Calculated properties

Crystal	Space group	Case	Method	Remark	Result	expt.
tetragonal NbTaC2	No. 123	-	optB88-vdW	doubtful: it includes the strain energy of another functional's geometry	formation energy -0.71 eV/atom	-
monoclinic AlGa2ScN4	No. 8	-	SevenNet-l3i5 (machine-learned potential)	-	bulk modulus 207 GPa	-
monoclinic WNbS2Se2	No. 8	-	optB88-vdW	doubtful	density of states within about 0.4 eV of the Fermi level 0.443 states/eV per atom	-
cubic In3BN4	No. 215	-	GGA-PBEsol	-	volume 12.4 Å³/atom	-
hexagonal CuCo	No. 187	(11-20) facet, slab thickness = 7.5 Å	GGA-PBE	-	surface energy 1.92 J/m2	-
alpha-germanium monoselenide	No. 62	ultrathin sheet, 4 layers thick	HSE06@PBE	-	electron affinity 3.48 eV	GeSe (Pnma): electron affinity = 4.27 eV (ionisation energy less the band gap)
monoclinic Ge3Si3N8	No. 9	-	GGA-PBE	-	lattice constant a 8.079 Å; lattice constant b 13.98 Å; lattice constant c 5.846 Å; β of the conventional cell 90.67 °	-
orthorhombic BiNb2TaO10	No. 38	Hf-for-Nb substitution (Hf_Nb) (site 1 of 2), substituted fraction x = 1/4	revTPSS	-	net spin moment of the cell 1 μB; largest spin moment on one atom 0.175 μB	-
Fe2Pt3Ni3	P4mm	-	GGA-PBEsol	-	density of states within about 0.4 eV of the Fermi level 0.986 states/eV per atom; spin polarisation near the Fermi level -47.83 %; largest spin moment on one atom 3.026 μB	-
Al2AsSb	R3m	(11-20) surface, 4.2 Å film	SCAN	-	electron affinity 3.70 eV	-
brucite-type H2NiO2	-	neutral missing H atom (V_H), calculated in a cell of 45 atoms	HSE	-	calculated widest gap near the Fermi level 4.090 eV; calculated gap between filled and empty levels 0.000 eV; net spin moment of the cell 17 μB; largest spin moment on one atom 1.732 μB	undoped H2NiO2 (P-3m1): band gap = 3.5 eV (powder, UV-Vis diffuse reflectance edge)
trigonal Ga2NAs	No. 156	-	GGA-PBE	-	lattice constant a 3.645 Å; lattice constant c 24.14 Å	-